Simulation summary

r2SCAN gives CaPdSi2Ge (I4mm) a volume per atom of 18.4 Å^3/atom.

r²SCAN+D4 predicts that C4H12Br4CuN2 (C2/c) (at 6 GPa) has a volume per atom of 9.8 Å^3/atom.

r2SCAN gives CaSbO3 (R-3) a volume per atom of 13.6 Å^3/atom.

EAM (force field) gives rhombohedral Co5Cu3 (R-3m) ((0001) plane strained biaxially by +2.25%) a volume per atom of 11.7 Å^3/atom.

r2SCAN predicts that rhombohedral Hf2IrGa3 (R-3m) has a volume per atom of 16.4 Å^3/atom.

vdW-DF2 gives tetragonal FePtPdCu (I-4m2) a volume per atom of 15.2 Å^3/atom.

r2SCAN gives rhombohedral TiNb2Ru4Al (R-3m) ((0001) plane strained biaxially by +1%) a volume per atom of 15.0 Å^3/atom.

PBEsol gives monoclinic HfSi4C4Sn (Cm) ((001) plane strained biaxially by -1.5%) a volume per atom of 13.4 Å^3/atom.

LAK gives NiAs-type PtSn a volume per atom of 21.2 Å^3/atom. Experiment gives it a volume of 19.81 Å³/atom (diffraction).

r2SCAN predicts that tetragonal Ni3Cu5 (P4mm) has a volume per atom of 11.0 Å^3/atom.

HSE06 gives monoclinic Rh10HfGe5 (Pm) a volume per atom of 14.2 Å^3/atom.

HSE06 gives trigonal ScTlSe2O8 (P-3m1) a volume per atom of 18.1 Å^3/atom.

PBEsol predicts that monoclinic Ni2Ge3 (C2/c) has a volume per atom of 15.0 Å^3/atom.

rev-vdW-DF2 predicts that monoclinic Hf2VS2Se4 (Cm) has a volume per atom of 22.2 Å^3/atom.

r²SCAN+D3(BJ) predicts that FeNb2S6 (Cm) has a volume per atom of 18.2 Å^3/atom.

r2SCAN predicts that hexagonal Hf2InN (P6_3/mmc) has a volume per atom of 16.6 Å^3/atom.

PET-MAD-S 1.6 (machine-learned potential) gives K2CuAuF6 (I4/mmm) a volume per atom of 15.5 Å^3/atom.

PBEsol predicts that hexagonal RbCaLuF6 (P-6) has a volume per atom of 13.4 Å^3/atom.

SevenNet-0 (machine-learned potential) predicts that tetragonal Gd2Pt5Si2 (P4/mmm) has a volume per atom of 17.6 Å^3/atom.

PBEsol gives tetragonal Sn2HgSeTe2 (I4/mmm) a volume per atom of 28.3 Å^3/atom.

SCAN+rVV10 predicts that orthorhombic C2N2Se (Cmce) (external pressure of 8 GPa) has a volume per atom of 14.8 Å^3/atom. As measured, C2N2Se (Pbca) at ambient pressure has a volume of 18.94 Å³/atom (200 K, diffraction).

MEAM (force field) predicts that hexagonal Co3Cu (P-6m2) has a volume per atom of 11.3 Å^3/atom.

HSE06 predicts that trigonal GaSiO3 (P-31m) has a volume per atom of 11.4 Å^3/atom.

EAM (force field) gives tetragonal Mo8Ni (I4/mmm) a volume per atom of 15.3 Å^3/atom.

PBEsol gives Chevrel-phase UMo6S8 ((10-10) plane strained biaxially by +2%) a volume per atom of 17.5 Å^3/atom.

PBEsol predicts that rhombohedral LiLa2FeO6 (R-3) ((11-20) plane strained biaxially by -1%) (remark: not the ground state) has a volume per atom of 10.8 Å^3/atom.

r2SCAN predicts that trigonal In8N3As4Sb (P3m1) has a volume per atom of 24.0 Å^3/atom.

r²SCAN+D3(BJ) predicts that trigonal SnPt2SSe5 (P3m1) has a volume per atom of 22.4 Å^3/atom.

PBEsol predicts that LaSc3Co4Ge2Si2 (I4mm) (-2% biaxial strain in the (001) plane) has a volume per atom of 16.3 Å^3/atom.

PET-OMat-S (machine-learned potential) gives triclinic Mg4TiSnO8 (P-1) ((001) plane strained biaxially by -0.5%) a volume per atom of 12.5 Å^3/atom.

r2SCAN predicts that tetragonal MgAt2 (I-42d) has a volume per atom of 46.0 Å^3/atom.

PBEsol gives orthorhombic MgV2S4 (Pnnm) a volume per atom of 16.0 Å^3/atom.